First-principles data

MgO2Zn (space group P3m1, trigonal) by vdW-DF-cx → volume 9.6 Å³/atom
PbS2Sn (space group R-3m, rhombohedral) by MACE-MPA-0 (machine-learned potential) → volume 26.2 Å³/atom
N4OSSi2Ti2 (space group Cm, monoclinic), (001)-plane biaxial strain: -1.5% by PBE → volume 13.1 Å³/atom
GaInO6Y2 (space group P-6m2, hexagonal), (0001)-plane biaxial strain: +1% by PBEsol → volume 13.3 Å³/atom
CGa4 (space group P-43m, cubic), P = 6 GPa by r2SCAN → volume 14.8 Å³/atom
GeNi8Si7 (space group R3, rhombohedral) by SevenNet-l3i5 (machine-learned potential) → volume 11.7 Å³/atom
2H-CuInO2, (0001)-plane biaxial strain: -2% by PBEsol → volume 13.3 Å³/atom; vs lab value: unstrained CuInO2 (R-3m): volume 13.60 Å³/atom (diffraction)
CdSnO3 (space group R32), -1.6% biaxial strain in the (11-20) plane by CHGNet 0.3.0 (machine-learned potential) → volume 13.3 Å³/atom
In2NP (space group P3m1, trigonal), P = 3 GPa by PET-OMAD-S+D3(BJ) (machine-learned potential) → volume 19.1 Å³/atom
CdMg2O4Zn (space group R3m, rhombohedral) by PBE → volume 10.7 Å³/atom
GeTiY (space group P4/nmm, tetragonal) by MACE-MPA-0 (machine-learned potential) → volume 20.9 Å³/atom; vs lab value: volume 20.85 Å³/atom (diffraction)
DyMn6Al6 (space group Immm) by PBE → volume 14.6 Å³/atom